formula & symmetry & system & theory & remark & result & measured \\
\hline
B$_{2}$PAs & Pmc2$_{1}$, no. 26 & - & B3PW91 & - & calculated smallest direct gap 2.316 eV & - \\
Na$_{2}$ScSbTe$_{4}$ & P2/m, no. 10 & - & GGA-PBEsol & - & formation energy -0.8 eV per atom & - \\
ScGeSbTe4 & R3m & - & HSE06 hybrid DFT & doubtful: it includes the strain energy of another functional's geometry & formation energy -0.6 eV per atom & - \\
Al$_{3}$BP$_{3}$As & Pmm2, no. 25 & - & GGA-PBEsol & doubtful & hole mass (harmonic mean over directions) 0.458 m_e & - \\
Ba$_{2}$MgS$_{2}$Br$_{2}$ & I4/mmm, no. 139 & - & HSE06+BSE & - & binding energy of the lowest direct exciton 0.504 eV; refractive index at 589 nm with excitons 2.181 & - \\
GeBi$_{2}$Te$_{4}$ & R$\bar{3}$m, no. 166 & under uniaxial strain of -1.5% in the [1$\bar{1}$00] direction & r2SCAN+rVV10 & - & volume 32 Å³ per atom & unstrained GeBi2Te4 (R-3m): volume = 29.61 Å³/atom (diffraction) \\
gallium aluminum arsenide Ga$_{4}$Al$_{3}$As$_{7}$ & R3m, no. 160 & - & HISS & - & volume 23 Å³ per atom & - \\
TaIrRhZn & I-4m2 & +1.5% uniaxial strain along [001], other dimensions held & HSE06 hybrid DFT & - & calculated band gap 0.0 eV & - \\
Ag2HgSnS2TeSe & P1 & - & GGA-PBEsol & without LO-TO splitting & highest zone-center phonon frequency 314 cm⁻¹ & - \\
Al4SiGe3P4 & Cm & -2% biaxial strain in the (001) plane & GGA-PBEsol & doubtful & static dielectric constant 13 & - \\
TaNi$_{5}$ intermetallic & P$\bar{6}$2m, no. 189 & under uniaxial strain of -1.5% in the [0001] direction & HSE06 hybrid DFT & without LO-TO splitting & highest zone-center phonon frequency 308 cm⁻¹ & - \\
chalcopyrite copper gallium disulfide & - & - & GGA-PBEsol & - & calculated smallest direct gap 0.710 eV & band gap = 2.4 eV (chalcopyrite, direct) \\